First-principles data

ordered Sn0.5Si0.5O2 in P312, #149 (+1.5% biaxial strain in the (0001) plane) was studied in PBEsol, where its calculated energy gap equals 2.00 eV.
Within HSE06, wurtzite GaP in P63mc (+3% shear strain between [1-100] and [0001]) is found to have a calculated energy gap of 2.12 eV. In experiments on GaP (P63mc), the band gap is 2.19 eV (nanostructure, film, 10 K, photoluminescence excitation).
Within HSE06, Zn5HgSe3Te3 in P3m1, #156 (at 0.5 GPa) is found to have a calculated energy gap of 1.24 eV.
Re3Ir in Pm-3m, #221 (-2% biaxial strain in the (001) plane) was studied in r²SCAN, where its calculated energy gap equals 0.00 eV.
Within PBEsol, Au5InF8 in C2/m (remark: doubtful: it relaxed to a cell whose proportions differ from the given one's by over 8%) is found to have a calculated energy gap of 0.40 eV.
InSeCl7 in P1, #1 (at 1 GPa) was studied in PBEsol+D3(BJ), where its calculated energy gap equals 2.98 eV.
Within PBEsol, Y3Zn4Al2 in C2/m is found to have a calculated energy gap of 0.00 eV.
Within HSE06, Gd2BiO2 in I4/mmm (+1.5% shear strain between [100] and [001]) is found to have a calculated energy gap of 0.00 eV.
Sn4CdS4Te in I4/m, #87 (on the lattice of Pb4CdS4Te) was studied in sX-LDA, where its calculated energy gap equals 0.56 eV.
PtAg2Sn4 in C2/m, #12 was studied in OFR2, where its calculated energy gap equals 0.00 eV.
Within LDA, B2AsBi in R3m, #160 (-2% uniaxial strain along [11-20]) (remark: doubtful: the gap is so narrow that the bands may be crossed or inverted) is found to have a calculated energy gap of 0.10 eV.
Within revTPSS, Ag7Al in I4/mmm, #139 is found to have a calculated energy gap of 0.00 eV.
Cs2Hg2Se3 in C2/m, #12 was studied in HLE17, where its calculated energy gap equals 0.85 eV.
TaW2N3 in R32, #155 (on the lattice of TaV2N3) was studied in HSE06, where its calculated energy gap equals 0.00 eV.
LaIr2Ga2 in I4/mmm, #139 was studied in HSE06, where its calculated energy gap equals 0.00 eV.
UAsTe in P4/nmm, #129 (+1.5% biaxial strain in the (001) plane) was studied in r²SCAN, where its calculated energy gap equals 0.00 eV. Measurements on unstrained UAsTe (UGeTe type, I4/mmm) find a band gap of 0 eV (metallic, no gap).
Within WC, RhPt2Cu4Ni in I4/mmm, #139 (-1% biaxial strain in the (001) plane) is found to have a calculated energy gap of 0.00 eV.
MgSn3 in Pm-3m was studied in HSE06, where its calculated energy gap equals 0.00 eV.
Within HSE06, ordered Cs1.5Rb1.5Bi in P3m1, #156 (+1.6% biaxial strain in the (0001) plane) is found to have a calculated energy gap of 0.26 eV.
bcc lanthanum (at 2 GPa) was studied in TM, where its calculated energy gap equals 0.00 eV. Experiment gives La (γ, Im-3m) at ambient pressure a band gap of 0 eV (metallic, no gap).
Within rSCAN, Pt5SnSb in P4/mmm, #123 is found to have a calculated energy gap of 0.00 eV.
Ca8Te3SeH8 in C2/m was studied in PBEsol, where its calculated energy gap equals 1.25 eV.
CuGaSiSe4 in Aem2 was studied in LDA, where its calculated energy gap equals 0.40 eV.
Within r²SCAN, Mo2NiPt in Pmm2 (at 4 GPa) is found to have a calculated energy gap of 0.00 eV.